Q: What does PBE+D3 give for AlInBPAs2 (C2221)?
A: The direction-averaged hole mass mh (harmonic mean) is 0.179 m_e.

Task: estimate the MS2 result for the V_Sn⁰ defect in half-Heusler TiPtSn (F-43m) (pure-element reservoirs, 24-atom supercell) (remark: doubtful: it includes the strain energy of another functional's geometry).
Answer: formation enthalpy 4.83 eV

Q: What does GGA-PBEsol give for the (101) surface of Mo2Co (I4/mcm) (3.7 Å film)?
A: The surface energy σ is 3.20 J/m².

Task: estimate the GGA-PBE result for Al5P3As2 (Imm2) (remark: doubtful: it includes the strain energy of another functional's geometry).
Answer: formation energy from the elements -0.57 eV atom⁻¹

Q: What does GGA-PBEsol give for WP(10-10) (P6_3mc) (10.4-Å-thick slab)?
A: The work function Φ is 4.82 eV.

Task: estimate the GGA-PBE result for the (10-11) surface of hexagonal GeSb2Te4 (R-3m) (11.2 Å film).
Answer: surface energy σ 0.23 J/m²

Q: What does LAK give for Ta3CN2 (R32)?
A: The mean atomic volume is 11.3 Å^3/atom.

Task: estimate the DFT-LDA result for ordered ZnS0.5Se0.5(11-20) (R3m) (5.8-Å-thick slab).
Answer: VBM depth below vacuum 5.93 eV

Task: estimate the HSEsol result for ordered InAs0.75P0.25 (P-43m).
Answer: theoretical largest Eg near the Fermi energy 0.390 eV and theoretical E_LUMO − E_HOMO 0.390 eV

Task: estimate the GGA-PBEsol result for BaCoNiAs2(100) (I-4m2) (8.1-Å-thick slab).
Answer: D(E) averaged from about 0.2 eV below to about 0.2 eV above EF 0.732 states/eV per atom and largest on-site spin moment 0.001 Bohr magnetons

Task: estimate the r²SCAN result for NiAg (P-6m2).
Answer: spin polarisation in the vicinity of the Fermi level -62.07 %

Q: What does GGA-PBE give for the Pb_S⁰ defect in TaPbS2 (P6_3/mmc) (32 atoms/cell)?
A: The D(E) averaged from about 0.4 eV below to about 0.4 eV above EF is 0.364 states/eV per atom.

Task: estimate the GGA-PBEsol result for ordered Al0.75In0.25P (P-43m).
Answer: bulk modulus B 82 GPa

Task: estimate the GGA-PBE result for the B_C defect (site 1 of 5) in SiC (P3m1) (1/20 substitution) (remark: doubtful: it includes the strain energy of another functional's geometry).
Answer: substitutional energy 2.02 eV

Task: estimate the vdW-DF2 result for C substituting for N (site 2 of 2) in YSc2N3 (Immm) (6.67% C) (remark: doubtful: the moment doesn't fit the electron count, so bands are partly filled on this k-mesh).
Answer: net spin magnetisation per cell 0.778 Bohr magnetons and largest on-site spin moment 0.338 Bohr magnetons

In the lab, PbSO3 (P21/m) shows a volume of 14.77 Å³/atom (diffraction).
Task: estimate the r²SCAN result for scotlandite (PbSO3).
Answer: mean atomic volume 14.7 Å^3/atom

Q: What does r²SCAN give for MgZnGe2O6 (R3)?
A: The theoretical band gap Eg is 3.36 eV.

Q: What does GGA-PBEsol give for the V_Ru⁰ defect in RuAl2 (P4/mmm) (24 atoms/cell)?
A: The D(E) averaged from about 0.4 eV below to about 0.4 eV above EF is 0.376 states/eV per atom.

Task: estimate the GGA-PBE result for the (100) surface of YScN2 (P4/nmm) (8.4 Å film).
Answer: electron affinity 2.77 eV

Q: What does SevenNet-l3i5 (machine-learned potential) give for the (111) surface of VPt3 (Pm-3m) (4.5 Å film)?
A: The surface energy σ is 1.29 J/m².

Q: What does PBE+D3(BJ) give for a nanosheet of NbOSe (P6_3mc) (1-layer)?
A: The cleavage energy Ecl is 0.50 J/m².

Q: What does PBE0 give for BaPb3Ti4O12 (I4mm) (remark: doubtful: it includes the strain energy of another functional's geometry)?
A: The ΔE_mix vs. P4mm PbTiO3 and P4mm BaTiO3 is 2.157 meV atom⁻¹.

Task: estimate the MS2 result for the V_O⁰ defect in Li2O (Fm-3m) (Li-rich environment, 48 atoms per supercell) (remark: doubtful: it includes the strain energy of another functional's geometry).
Answer: formation enthalpy 0.89 eV

Q: What does DFT-LDA give for the W_i⁰ defect in WMo2ReS8 (Pmm2) (pure-element reservoirs, 24-atom supercell) (remark: doubtful: it includes the strain energy of another functional's geometry)?
A: The formation enthalpy is 3.31 eV.